Computed values

Formula	Symmetry	System	Functional	Remark	Result	measured
PtNb$_{7}$	I4/mmm, No. 139	-	MACE-MPA-0 (machine-learned potential)	-	volume per atom 17.8 Å3/atom	-
YCuS2	C2/m	on the lattice of YCuSe2	DFT-HSE06	-	bulk modulus 34 GPa	-
Bi$_{2}$Ti$_{3}$TaP$_{2}$	P3m1, No. 156	-	DFT-PBEsol	-	mean density of states in a window of roughly ±0.2 eV centred on E$_{F}$ 0.427 states/eV per atom; Hill-averaged shear modulus G$_{H}$ 70.98 GPa; polycrystalline Young's modulus (Hill) 178.3 GPa; c$_{11}$ 194.1 GPa; c$_{12}$ 80.35 GPa; c$_{13}$ 90.43 GPa	-
Zn$_{4}$Ag$_{3}$CuLi	Imm2, No. 44	+0.5% equibiaxial strain in (010)	GAM	-	volume per atom 16.4 Å3/atom	-
Ga$_{3}$Ni$_{12}$Ir	P4/mmm, No. 123	-	BEEF-vdW	-	magnetic moment per atom 0.23 μB/atom	-
Ti$_{4}$Sn$_{3}$SrO$_{12}$	Amm2, No. 38	-1.5% [010] uniaxial strain, lateral dimensions fixed	DFT-r2SCAN	doubtful	hole effective mass (harmonic mean over directions) 0.841 m0	-
SnZnGePAs	P1, No. 1	+2% equibiaxial strain in (001)	HSE03+SOC	-	calculated energy band gap 0.34 eV	-
ZrTaNb	P3m1	-	DFT (LDA)	doubtful: it includes the strain energy of another functional's geometry	enthalpy of formation 0.08 eV atom⁻¹	-
AlScLu$_{2}$O$_{6}$	C2/m, No. 12	-	DFT-PBEsol	-	average electron effective mass 0.55 m0	-
CdSr$_{2}$BaTe$_{4}$	P2/m, No. 10	-	DFT-PBEsol	without LO-TO splitting	ω$_{max}$(Γ) 151 cm⁻¹	-
Co4CdIn3	P4/mmm	-	r²SCAN+rVV10	-	mean density of states in a window of roughly ±0.2 eV centred on E$_{F}$ 0.520 states/eV per atom	-
Co$_{2}$IrW	Cmcm, No. 63	+1.6% equibiaxial strain in (010)	PBEsol+DMFT	-	largest long-lived d-shell local moment in the paramagnetic state 0.275 Bohr magnetons; instantaneous d-shell moment (maximum over sites) 1.477 Bohr magnetons; m*/m$_{band}$ 1.469	-
Zn$_{8}$HgCdSe$_{6}$Te$_{4}$	C2, No. 5	-	DFT-r2SCAN	-	volume per atom 26.2 Å3/atom	-
Ba3CdO4	Cmmm	-	DFT-PBEsol	-	Hill-averaged shear modulus G$_{H}$ 25.72 GPa; polycrystalline Young's modulus (Hill) 68.17 GPa; Voigt-Reuss-Hill Poisson ratio ν$_{VRH}$ 0.325; speed of sound (longitudinal, polycrystalline) 3.922 km/s; shear sound speed (polycrystalline) 1.997 km/s	-
silver gallium sulfide	P3m1, No. 156	-3% [11-20] uniaxial strain	DFT-PBEsol	-	volume per atom 18.2 Å3/atom	unstrained AgGaS2 (I-42d): volume 21.30 Å³/atom (diffraction)
Hf$_{3}$S$_{2}$SeTe$_{3}$	R3, No. 146	-	BEEF-vdW	-	enthalpy of formation -1.16 eV atom⁻¹	-